First-principles data

When CuIn6Bi (space group P4/mmm) is calculated with DFT (r2SCAN), the a-axis length is 4.808 Å, the unit-cell parameter c is 8.638 Å, the ρ is 7.995 g/cm^3, the average distance from each atom to its closest neighbor is 3.158 Å and the average distance between Cu and its 12 nearest neighbours is 3.186 Å.

When Pd4Au3 (space group C2/m) is calculated with DFT (r2SCAN), the a-axis length is 4.882 Å, the b-axis length is 19.98 Å, the unit-cell parameter c is 2.823 Å, the ρ is 15.02 g/cm^3, the average distance from each atom to its closest neighbor is 2.813 Å and the average distance between Au and its 12 nearest neighbours is 2.834 Å.

We ran DFT (r2SCAN) on a Ga-for-Al substitution (13-fold site) in Al16Pt7Ti6 (space group Fm-3m) (on 1 of 16 sublattice sites) and found that its a-axis length is 12.16 Å, its average distance from the impurity site to the 13 nearest atoms is 2.882 Å and its atomic volume change ΔΩ/Ω_0 is 0.126 %.

When a Ti-for-vanadium substitution (next to 3 Ge and 7 Si) in Mo2V2Ge3Si5 (space group Amm2) (on 1 of 6 sublattice sites) is calculated with DFT (r2SCAN), the a-axis length is 9.122 Å, the b-axis length is 4.560 Å, the unit-cell parameter c is 7.944 Å, the average distance from the impurity site to the 10 nearest atoms is 2.655 Å and the atomic volume change ΔΩ/Ω_0 is 0.847 %.

When F substituting for O (site 4 of 8) in HfTiGe2O8 (space group Cm) (1 in 24) is calculated with hybrid DFT (HSE06), the a-axis length is 10.60 Å, the b-axis length is 3.780 Å, the unit-cell parameter c is 7.471 Å, the average distance from the impurity site to the 3 nearest atoms is 2.160 Å and the atomic volume change ΔΩ/Ω_0 is 1.365 %.

We ran DFT (r2SCAN) on PdCo3 (space group P-6m2) and found that its a-axis length is 2.593 Å, its unit-cell parameter c is 8.222 Å, its ρ is 9.824 g/cm^3, its average distance from each atom to its closest neighbor is 2.476 Å and its average distance between Pd and its 12 nearest neighbours is 2.622 Å.

We ran DFT (r2SCAN) on Sc4As3S (space group Cmmm) and found that its a-axis length is 7.654 Å, its b-axis length is 10.83 Å and its unit-cell parameter c is 3.829 Å.

We ran DFT (r2SCAN) on a Ca-for-Ba substitution in Zn2Ba (space group Imma) (on 1 of 8 sublattice sites) and found that its a-axis length is 4.957 Å, its b-axis length is 8.033 Å, its unit-cell parameter c is 7.574 Å, its average distance from the impurity site to the 16 nearest atoms is 3.509 Å and its atomic volume change ΔΩ/Ω_0 is -2.390 %.

When a Be-for-Si substitution in Fe5Si3 (space group P63/mcm) (on 1 of 12 sublattice sites) is calculated with DFT (r2SCAN), the a-axis length is 6.709 Å, the unit-cell parameter c is 4.642 Å, the average distance from the impurity site to the 11 nearest atoms is 2.415 Å and the atomic volume change ΔΩ/Ω_0 is -0.417 %.

We ran DFT (r2SCAN) on Zn substituting for Ag (next to 4 Ag and 8 Al) in Ag3Al5 (space group P-4m2) (1 in 12) and found that its a-axis length is 4.033 Å, its unit-cell parameter c is 8.098 Å, its average distance from the impurity site to the 12 nearest atoms is 2.840 Å and its atomic volume change ΔΩ/Ω_0 is -0.338 %.

When CoFeLaB2 (space group I-4m2) is calculated with DFT (r2SCAN), the a-axis length is 3.653 Å, the unit-cell parameter c is 10.04 Å, the ρ is 6.826 g/cm^3, the average distance from each atom to its closest neighbor is 2.198 Å and the minimum nearest-neighbour distance is 1.971 Å.

We ran DFT (r2SCAN) on a Cl-for-S substitution in Hg3SSeTe (space group Imm2) (on 1 of 5 sublattice sites) and found that its a-axis length is 4.514 Å, its b-axis length is 4.428 Å, its unit-cell parameter c is 18.53 Å, its average distance from the impurity site to the 4 nearest atoms is 3.009 Å and its atomic volume change ΔΩ/Ω_0 is 2.116 %.

We ran DFT (r2SCAN) on Nb substituting for Ta in TaSi3C4 (space group Amm2) (1 in 4) and found that its a-axis length is 3.145 Å, its b-axis length is 6.412 Å, its unit-cell parameter c is 9.027 Å, its average distance from the impurity site to the 4 nearest atoms is 2.061 Å and its atomic volume change ΔΩ/Ω_0 is 0.055 %.

We ran DFT (r2SCAN) on a Mg-for-Zn substitution (next to 6 Cu and 8 Zn) in Zn3Cu4 (space group I4/mmm) (on 1 of 15 sublattice sites) and found that its a-axis length is 2.964 Å, its unit-cell parameter c is 19.93 Å, its average distance from the impurity site to the 14 nearest atoms is 2.771 Å and its atomic volume change ΔΩ/Ω_0 is 1.109 %.

We ran DFT (PBEsol) on SnAlMn4C2 (space group P-6m2) (remark: not the ground state) and found that its a-axis length is 2.936 Å, its unit-cell parameter c is 12.30 Å, its ρ is 7.040 g/cm^3, its average distance from each atom to its closest neighbor is 2.144 Å and its minimum nearest-neighbour distance is 1.961 Å.

When Ca2Cu3ZnGa4 (space group P-4m2) is calculated with DFT (r2SCAN), the a-axis length is 4.170 Å and the unit-cell parameter c is 10.19 Å.

When Ga substituting for Cd in Cu2CdGeTe4 (space group I-42m) (1 in 5) is calculated with DFT (r2SCAN), the a-axis length is 6.164 Å, the unit-cell parameter c is 12.04 Å, the average distance from the impurity site to the 4 nearest atoms is 2.692 Å and the atomic volume change ΔΩ/Ω_0 is -0.132 %.

We ran DFT (PBEsol) on NiCu (space group P63/mmc) and found that its a-axis length is 2.469 Å, its unit-cell parameter c is 8.161 Å, its ρ is 9.424 g/cm^3, its average distance from each atom to its closest neighbor is 2.469 Å and its minimum nearest-neighbour distance is 2.469 Å.

When a Zn-for-Pd substitution in PdHf (space group Cmcm) (on 1 of 12 sublattice sites) is calculated with DFT (r2SCAN), the a-axis length is 3.289 Å, the b-axis length is 10.30 Å, the unit-cell parameter c is 4.357 Å, the average distance from the impurity site to the 9 nearest atoms is 2.819 Å and the atomic volume change ΔΩ/Ω_0 is -0.154 %.

When a Bi-for-Ca substitution in Cu2CaO3 (space group Pmmn) (on 1 of 8 sublattice sites) is calculated with DFT (r2SCAN), the a-axis length is 4.162 Å, the b-axis length is 10.00 Å, the unit-cell parameter c is 3.570 Å, the average distance from the impurity site to the 6 nearest atoms is 2.390 Å and the atomic volume change ΔΩ/Ω_0 is 1.465 %.

When a Sc-for-Mn substitution in CrB-type MnB (on 1 of 12 sublattice sites) is calculated with DFT (r2SCAN), the a-axis length is 3.015 Å, the b-axis length is 7.770 Å, the unit-cell parameter c is 2.957 Å, the average distance from the impurity site to the 7 nearest atoms is 2.327 Å and the atomic volume change ΔΩ/Ω_0 is 3.813 %.

We ran DFT (r2SCAN) on MoV3O6 (space group R3) (remark: doubtful) and found that its a-axis length is 4.966 Å and its unit-cell parameter c is 14.35 Å.

When a Pt-for-Ni substitution (site 2 of 6) in In5Cu2Au2Ni6 (space group P3m1) (on 1 of 18 sublattice sites) is calculated with DFT (r2SCAN), the a-axis length is 4.223 Å, the unit-cell parameter c is 15.74 Å, the average distance from the impurity site to the 11 nearest atoms is 2.666 Å and the atomic volume change ΔΩ/Ω_0 is 0.884 %.

When Pt2CoCr (space group P4/mmm) is calculated with DFT (r2SCAN), the a-axis length is 3.861 Å and the unit-cell parameter c is 3.727 Å. When it is measured, a = 3.819, c = 3.746 Å (diffraction).